[DFT (PBEsol)] CoRhAl₂ [Fm3̄m]: volume = 12 Å³ per atom
[DFT (PBEsol)] ordered Ba₀.₅Ca₀.₅Ni₂P₂ [P4/mmm], wavelength: 800, thickness: 10: yellowness b* = 9, chroma C* = 14, share of sunlight that a flat surface absorbs = 44 %, transmittance of daylight through a film 10 nm thick = 39 %, width of the hyperbolic range of photon energy = 0.00 eV, contrast of the reflectance between polarisations at 800 nm = 24 points
[r2SCAN+rVV10] ordered Hg₀.₂₅Zn₀.₇₅O [P2₁]: volume = 13 Å³ per atom
[r2SCAN, of the electrons alone, at long wavelengths] MgGaF₅ [C222₁]: birefringence = 0.020, refractive index = 1.461
[r2SCAN+rVV10] ordered YCI₀.₇₅Br₀.₂₅ [Cm]: volume = 24 Å³ per atom
[HSE06 hybrid DFT] InGaS3 [R3m]: calculated band gap = 2.0 eV [lab value: InGaS3 (P61): band gap = 2.73 eV (imaging spectroscopic ellipsometry)]
[r2SCAN meta-GGA] SrMoO2N [Pmma]: least plasma energy over polarisations = 3.00 eV, share of sunlight that a flat surface absorbs = 54 %, plasmonic quality −ε1/ε2 at 633 nm = 0.00, reflectance at 633 nm = 46 %
[r2SCAN with independent particles and HSE06's gap, at 589 nm] ZnC4O4 [I-4], gap: HSE06, wavelength: 589, thickness: 500: refractive index at 589 nm, if that lies below the direct gap = 1.93, birefringence at 589 nm, if that lies below the direct gap = 0.618
[r2SCAN meta-GGA] YTh₂Sb₂Te [P3m1]: width of the hyperbolic range of photon energy = 0.00 eV, chroma C* = 9, lightness L* = 60, redness a* = -4, yellowness b* = -8, least plasma energy over polarisations = 4.10 eV
[r2SCAN meta-GGA] LiGe [P6̄m2]: calculated band gap = 0.0 eV
[r2SCAN meta-GGA] LuPO₄ [Cmcm]: volume = 12 Å³ per atom [lab value: LuPO4 (I41/amd): volume = 11.45 Å³/atom (diffraction)]
[r2SCAN, of the electrons alone, at long wavelengths] Ba₂NdGaO₅ [P2₁]: refractive index = 1.953, birefringence = 0.042